MnCo$_{4}$Ga$_{3}$ (Pmmm, No. 47), (100) biaxial strain, ε = +2.4%; DFT (PBEsol); cell volume per atom: 11.7 Å3/atom
Sr2SeTe (P4/nmm); PET-OMAD-S (machine-learned potential); cell volume per atom: 38.3 Å3/atom
orthorhombic tridymite (SiO$_{2}$) (C222$_{1}$, No. 20), -1% axial strain in the [100] direction; DFT (PBEsol); cell volume per atom: 15.2 Å3/atom [experiment: unstrained SiO2 (C2221): volume = 15.08 Å³/atom (diffraction)]
RhCo$_{6}$Pt (P$\bar{6}$m2, No. 187); DFT (PBEsol); cell volume per atom: 11.5 Å3/atom